compound & space group & experiment & method & result \\
\hline
C14 GdRu2 & - & formation enthalpy = -65.1 kJ/mol (powder, direct synthesis calorimetry) & DFT (PBEsol) & heat of formation -0.2 eV atom⁻¹ \\
strontium magnesium tetrafluoride (SrMgF4) & #4 & - & DFT (PBE) & length of lattice vector a 7.666 Å; b 17.085 Å; length of lattice vector c 7.894 Å; interaxial angle β 104.85 degrees \\